r2SCAN predicts that RbLiCrO4 [P63] has a bulk modulus B0 of 33 GPa.
BLYP predicts that WAu3 [Pmmn] (+1.5% uniaxial strain along [010]) has a D(E) averaged from about 0.2 eV below to about 0.2 eV above EF of 1.236 states/eV per atom, a strain energy of 1.333 meV atom⁻¹ and a uniaxial tensile stress (negative in compression) of 1.493 GPa.
In the lab, Li3TaO4 (C2/c) shows a volume of 9.39 Å³/atom (diffraction). HSE06 predicts that lithium orthotantalate [Pmn21, #31] has a mean atomic volume of 11.3 Å³/atom.
MACE-MPA-0 (machine-learned potential) gives As2GePb [I-42d, #122] (remark: doubtful: it relaxed to a cell whose proportions differ from the given one's by over 8%) a ΔHf of 0.10 eV per atom.
PBEsol predicts that BiCsSr [P4/nmm, #129] has a ΔHf of -0.73 eV per atom.
PBEsol gives Ca2Ge3Ir4Zn [P-4m2, #115] a ΔHf of -0.59 eV per atom.
evGW0@r2SCAN predicts that Al4PAsSb2 [Cm] (+3% uniaxial strain along [001]) has a computed smallest valence-to-conduction band gap at the same k-point of 1.696 eV.
TM predicts that Pd9NiAg2 [P4/mmm] (-2% biaxial strain in the (001) plane) (remark: doubtful: the k-mesh, or the interpolation on it, may be too coarse) has a net magnetic moment μ of 0.14 Bohr magnetons per atom.
MACE-MPA-0 (machine-learned potential) predicts that Al3Ge2Lu3Ni [P-62m, #189] has a mean atomic volume of 18.3 Å³/atom.
LDA predicts that Cu2Pd5 [C2/m, #12] has a D(E) averaged from about 0.2 eV below to about 0.2 eV above EF of 1.251 states/eV per atom.
PBEsol predicts that AgAl3CoCu [I4/mmm, #139] (remark: without LO-TO splitting) has a maximum zone-center phonon frequency (no LO-TO splitting) of 348 cm-1.
PET-OMat-S (machine-learned potential) predicts that Al4Co5Si [P4/mmm, #123] has a minimum optical phonon frequency ω_min at the Γ point (imaginary modes negative) of 99.46 cm-1.
Experiment gives SrTiO3 (Pm-3m) a volume of 11.91 Å³/atom (diffraction). r2SCAN predicts that cubic strontium titanium oxide has a mean atomic volume of 12.0 Å³/atom.
HSE06 gives Al2IrMn2PtRh2 [I-4, #82] a D(E) averaged from about 0.4 eV below to about 0.4 eV above EF of 0.139 states/eV per atom, a spin polarization ratio near the Fermi energy of 19.28 % and a maximum site-projected spin moment of 4.180 Bohr magnetons.
PET-OMat-S (machine-learned potential) predicts that Sc5Ag4Al [P4/mmm] has a bulk modulus B0 of 78 GPa.
PBEsol predicts that potassium ytterbium diselenide [P63/mmc, #194] has a static εr of 12.4.